Computed values

| Compound | Symmetry | System | Method | Average volume per atom [Å3/atom] | measured |
|---|---|---|---|---|---|
| K(HNO3)2(NO3) | P1 | - | r2SCAN+D3 | 12 | - |
| In₂₃CmAs₈Se₂₄ | Cm, #8 | - | r2SCAN+rVV10 | 29 | - |
| tin diselenide | C2/m, #12 | - | r2SCAN+rVV10 | 27 | SnSe2 (P-3m1): volume 25.64 Å³/atom (diffraction) |
| CsBa₂La₄Al₃Ti₂Ta₂O₂₂ | P4/mmm, #123 | - | DFT-r2SCAN | 13 | - |
| Cd₂SnGeN₄ | I4̄2m, #121 | - | DFT-r2SCAN | 14 | - |
| Ca4InO | Cmcm | - | rev-vdW-DF2 | 25 | - |
| Ni6Al2O9 | P-31m | - | DFT-HSE06 | 9 | - |
| Li₂GdAlO₄ | I4̄2m, #121 | - | DFT-HSE06 | 10 | - |
| InGaTa₄Te₄ | C2/m, #12 | - | DFT-r2SCAN | 26 | - |
| Co₅Al₃ | P4/mmm, #123 | - | DFT-r2SCAN | 11 | - |
| Cu₃TaTeSeS₂ | Cm, #8 | - | HSEsol | 22 | - |
| CsAsSe₂ | C2/c, #15 | - | DFT-r2SCAN | 38 | CsAsSe2 (Pbca): volume 34.04 Å³/atom (diffraction) |
| GeTaSe₂ | P6̄m2, #187 | - | r2SCAN+rVV10 | 22 | - |
| Rb₂Ba₅Hf₂O₈ | I4mm, #107 | - | r2SCAN+rVV10 | 25 | - |
| SrRuO3 | Pnma | - | DFT-r2SCAN | 13 | volume 12.08 Å³/atom (diffraction) |
| Ru2AlSi | P4/mmm | - | DFT-r2SCAN | 13 | - |
| Sn₉Nb₅Se₁₉ | Amm2, #38 | spin polarization neglected | r2SCAN+rVV10 | 24 | - |
| CaGa₆ | P4/mmm, #123 | - | DFT-r2SCAN | 20 | - |
| VMo₆S₈ | P1, #1 | - | DFT-r2SCAN | 18 | - |
| Cr₂Si | I4/mcm, #140 | - | DFT-r2SCAN | 14 | - |
| ZrPt₈Si₄ | I4/mmm, #139 | - | DFT-r2SCAN | 15 | - |
| CsBeSiH5 | C2/m | - | r2SCANh | 18 | - |
| SrTh₂BiSb₂ | P3̄m1, #164 | - | r2SCAN+rVV10 | 34 | - |
| ThIrIn | P-62m | - | DFT-r2SCAN | 23 | - |